Computed values

formula  space group  system  theory  remark  result  measured
tungsten tetrachloride  #12  Te replacing Cl (TeCl) (site 1 of 3), site fraction 1/24  DFT-LDA  doubtful: the moment doesn't fit the electron count, so bands are partly filled on this k-mesh  calculated largest energy gap near the Fermi level 0.677 eV; calculated ε(lowest unoccupied) − ε(highest occupied) 0.000 eV  -
cadmium(II) oxide  #59  neutral Cd vacancy (VCd) (site 2 of 2), supercell size: 24 atoms  PBE0  doubtful: the moment doesn't fit the electron count, so bands are partly filled on this k-mesh  calculated largest energy gap near the Fermi level 0.433 eV; calculated ε(lowest unoccupied) − ε(highest occupied) 0.000 eV; cell spin magnetic moment 1 Bohr magnetons; largest single-site spin moment (m_max) 0.230 Bohr magnetons  undoped CdO (Fm-3m): optical gap = 2.5 eV (direct)
hafnium triselenide  #11  Ni replacing Se (NiSe) (site 1 of 3), site fraction 1/24  HSE06 hybrid DFT  -  calculated largest energy gap near the Fermi level 0.702 eV; calculated ε(lowest unoccupied) − ε(highest occupied) 0.702 eV  undoped HfSe3 (ZrSe3 type, P21/m): optical gap = 1.02 eV (diffuse reflectance spectroscopy)
RuK4N6O12  #148  -  r2SCAN meta-GGA  -  calculated largest energy gap near the Fermi level 2.771 eV; calculated ε(lowest unoccupied) − ε(highest occupied) 2.771 eV  -
AlSc4YN6  #25  neutral Y vacancy (VY), supercell size: 48 atoms  DD-RSH-CAM  doubtful: the moment doesn't fit the electron count, so bands are partly filled on this k-mesh  calculated largest energy gap near the Fermi level 0.396 eV; calculated ε(lowest unoccupied) − ε(highest occupied) 0.000 eV; cell spin magnetic moment 1.75 Bohr magnetons; largest single-site spin moment (m_max) 0.435 Bohr magnetons  -
Pb2STe  #160  Sn replacing Pb (SnPb) (7-fold site), site fraction 1/14  HSE06 hybrid DFT  -  calculated largest energy gap near the Fermi level 1.375 eV; calculated ε(lowest unoccupied) − ε(highest occupied) 1.375 eV  -
magnesium orthosilicate  #164  B replacing Si (BSi), site fraction 1/6  HSE06 hybrid DFT  -  calculated largest energy gap near the Fermi level 5.047 eV; calculated ε(lowest unoccupied) − ε(highest occupied) 1.549 eV; cell spin magnetic moment 1 Bohr magnetons; largest single-site spin moment (m_max) 0.287 Bohr magnetons  undoped Mg2SiO4 (forsterite, Pnma): band gap = 8.8 eV
CsB3H3  Fm-3m  Al substituting for B, 1 in 24  RS-DDH  -  calculated largest energy gap near the Fermi level 5.885 eV; calculated ε(lowest unoccupied) − ε(highest occupied) 5.885 eV  -
hexagonal perovskite Ta4Ba5O15  -  Ir replacing Ta (IrTa) (3-fold site), site fraction 1/4  r2SCAN meta-GGA  -  calculated largest energy gap near the Fermi level 1.391 eV; calculated ε(lowest unoccupied) − ε(highest occupied) 0.000 eV  undoped Ta4Ba5O15 (layered perovskite type, P-3m1): band gap = 3.9 eV (powder)
Zn4Hg2SeTe5  #8  neutral Te-on-Hg antisite defect (TeHg) (next to 2 Se and 2 Te), supercell size: 36 atoms  HSE06 hybrid DFT  -  calculated largest energy gap near the Fermi level 1.374 eV; calculated ε(lowest unoccupied) − ε(highest occupied) 1.374 eV  -
LN  #6  F replacing O (FO) (2-fold site), site fraction 1/18  HSE06 hybrid DFT  -  calculated largest energy gap near the Fermi level 3.209 eV; calculated ε(lowest unoccupied) − ε(highest occupied) 0.000 eV  undoped LiNbO3 (R3c): optical gap = 3.72 eV (single crystal, nominally pure, congruent composition (Li-deficient), optical transmission edge)
Ga2PAs  #26  -  HSE06 hybrid DFT  -  calculated largest energy gap near the Fermi level 1.849 eV; calculated ε(lowest unoccupied) − ε(highest occupied) 1.849 eV  Ga2PAs (alloy, F-43m): band gap = 2.0 eV (300 K)
Na2PdS2  Cmc21  Ca substituting for Na (7-fold site), 1 in 12  AM05  -  calculated largest energy gap near the Fermi level 0.878 eV; calculated ε(lowest unoccupied) − ε(highest occupied) 0.000 eV  -
CdK4Br6  #167  neutral K vacancy (VK) (6-fold site), supercell size: 44 atoms  HSE06 hybrid DFT  doubtful: the run may have ended in a false, metastable or unconverged electronic or spin state  calculated largest energy gap near the Fermi level 4.271 eV  -
PtZrS3Se  #156  neutral Zr-on-Pt antisite defect (ZrPt), supercell size: 24 atoms  HSE12s  -  calculated largest energy gap near the Fermi level 1.050 eV; calculated ε(lowest unoccupied) − ε(highest occupied) 1.050 eV  -
orthorhombic silicon diselenide  -  -  r2SCANh  -  calculated largest energy gap near the Fermi level 2.667 eV; calculated ε(lowest unoccupied) − ε(highest occupied) 2.667 eV  SiSe2 (phase not stated): band gap = 2.4 eV